Simulation summary

At the HISS level, IrMn (P4/mmm) (+0.5% biaxial strain in the (001) plane) shows a computed band gap of 0.0 eV.
At the HSE06+D3 level, trigonal Hf4SnS9Se (P3m1, #156) (under 6 GPa) shows a lattice constant a of 3.552 Å, a unit-cell edge length c of 27.52 Å, a mass per unit volume of 6.626 g cm⁻³, an average nearest-neighbour interatomic distance of 2.513 Å, a shortest Se–X distance (X in the first shell) of 2.616 Å and a longest center-to-vertex distance in the Se coordination polyhedron of 2.616 Å.
According to vdW-DF3-opt2, rhombohedral Sb4Te2S (R-3m, #166) has a volume per atom of 30 Å³ per atom.
According to r²SCAN, ZnIn2GeO6 (R3) (-0.8% uniaxial strain along [0001]) has an E(ε) − E(0) of 0.490 meV/atom and a uniaxial stress (tension positive) of -1.472 GPa.
According to PBEsol, SrCa2N2 (P-3m1) has a bulk modulus of 69 GPa.
According to MACE-MPA-0 (machine-learned potential), rhombohedral Mg2HgZn2Te5 (R3m, #160) has a volume per atom of 33 Å³ per atom.
At the PBEsol+DMFT level, tetragonal CaNiCl4 (I4/mcm, #140) shows a largest screened d-shell local moment in the paramagnetic phase of 1.851 μB and a max. instantaneous d moment of 1.891 μB.
According to r²SCAN, rhombohedral KAg2PCl6 (R3, #146) (biaxially strained by +3% in the (0001) plane, cell otherwise fixed) (remark: doubtful) has a directionally averaged hole effective mass (harmonic mean) of 2.336 m₀.
At the LDA level, Sb4Al3PAs6 (R3m) (remark: doubtful: it includes the strain energy of another functional's geometry) shows an E_f of 0.0 eV per atom.
According to HISS, triclinic C32H22Br2O2 (P-1, #2) (remark: doubtful) has a directionally averaged hole effective mass (harmonic mean) of 1.318 m₀.
At the PBEsol level, monoclinic Rb2Na3Br5 (C2/m, #12) (uniaxially strained by -0.5% along [001]) shows a computed band gap of 3.9 eV.
According to WC, orthorhombic GaBiO4 (Cmmm, #65) (remark: without LO-TO splitting) has a highest phonon wavenumber at q = 0 (without LO–TO splitting) of 664 cm⁻¹.
According to PET-OMat-S (machine-learned potential), monoclinic SrPtP6 (C2/m, #12) (remark: without LO-TO splitting) has a highest phonon wavenumber at q = 0 (without LO–TO splitting) of 462 cm⁻¹.
According to PBEsol, KCuC2N2 (R-3m) has a computed smallest valence-to-conduction band gap at the same k-point of 2.989 eV.
At the r²SCAN level, monoclinic Lu3S4 (C2/m, #12) shows a ⟨dNN⟩ (Lu site, 6-fold coordination) of 2.682 Å.
According to sX-LDA, A-type Y2O3 has a computed smallest valence-to-conduction band gap at the same k-point of 6.148 eV, a Voigt–Reuss–Hill shear modulus of 61.95 GPa, a Hill-averaged Young's modulus of 166.2 GPa, an elastic constant C11 of 303.1 GPa, an elastic constant C12 of 175.3 GPa and an elastic constant C13 of 117.1 GPa. When Y2O3 (Ia-3) is measured, the shear modulus is 66.3 GPa (single crystal, 295 K, Brillouin spectroscopy) and the Young's modulus is 173 GPa. When Y2O3 (cubic, Ia-3) is measured, the band gap is 5.6 eV.
At the PBEsol level, tetragonal VTa8 (I4/mmm, #139) shows a DOS near EF (about ±0.2 eV) of 1.376 states/eV per atom.
According to MACE-MPA-0 (machine-learned potential), hexagonal Hf4ZnC3 (P63/mmc, #194) has a Voigt–Reuss–Hill shear modulus of 113.0 GPa, a Hill-averaged Young's modulus of 274.4 GPa, an elastic constant C11 of 381.6 GPa, an elastic constant C12 of 108.9 GPa, an elastic constant C13 of 76.73 GPa and an elastic constant C33 of 216.4 GPa.
At the PBEsol+SOC level, hexagonal NiAuAg3In (P-6m2, #187) shows a DOS near EF (about ±0.2 eV) of 0.442 states/eV per atom.
According to LDA, AlCoSe3 (Cmc21) (on the lattice of FeCoSe3) has a DOS near EF (about ±0.2 eV) of 0.373 states/eV per atom.
At the rVV10 level, monoclinic Ti2ZrMoTe8 (P2/m, #10) shows a magnetic moment of 0.1 μB/atom.
At the LMBJ level, CaZnCdWO6 (R3) shows a directionally averaged hole effective mass (harmonic mean) of 2.946 m₀.
At the GW (G0W0 from HSE06) level, monoclinic H2TeNF5 (P21, #4) shows a computed smallest valence-to-conduction band gap at the same k-point of 7.279 eV.
According to rVV10, monoclinic AlNF (C2/m, #12) (with the lattice vectors of InNF) has an average nearest-neighbour interatomic distance of 1.670 Å and a ⟨dNN⟩ (Al site, 5-fold coordination) of 2.575 Å.
At the r²SCAN level, hexagonal TiCoGe (P-62m, #189) (under 5 GPa) shows a volume per atom of 13 Å³ per atom.
At the HSE06 level, Cu3Au-type PtNi3 (NM calculation) shows a computed band gap of 0.0 eV.
According to rVV10, triclinic C11H6ClO3P (P-1, #2) (under 4.5 GPa) has a volume per atom of 9 Å³ per atom. As measured, C11H6ClO3P (P-1) at ambient pressure has a volume of 11.48 Å³/atom (143 K, diffraction).
At the PET-OMat-S (machine-learned potential) level, triclinic Mn6PdPt3Ni4 (P1, #1) (remark: not the ground state) shows a Voigt–Reuss–Hill shear modulus of 56.44 GPa, a Hill-averaged Young's modulus of 147.9 GPa, a Poisson's ratio (Hill) of 0.310, a polycrystalline P-wave velocity of 4.336 km s⁻¹, a transverse sound velocity vt of the polycrystalline aggregate of 2.274 km s⁻¹ and a Debye temperature from elastic wave velocities of 316.8 K.
According to PBEsol, monoclinic In6S7 (P21/m, #11) has a volume per atom of 22 Å³ per atom. Measurements on it find a volume of 22.86 Å³/atom (diffraction).
At the PBEsol+U level, trigonal LaMnSbO6 (P312, #149) ((0001) in-plane biaxial strain of +2%) shows a magnetic moment of 0.3 μB/atom.
At the PET-MAD-S 1.6 (machine-learned potential) level, K2PbAs2 (Ibam) shows a volume per atom of 36 Å³ per atom.
At the r²SCAN level, orthorhombic Ta3N5 (uniaxially strained by +3% along [001], zero transverse strain) shows a me* of 0.44 m₀.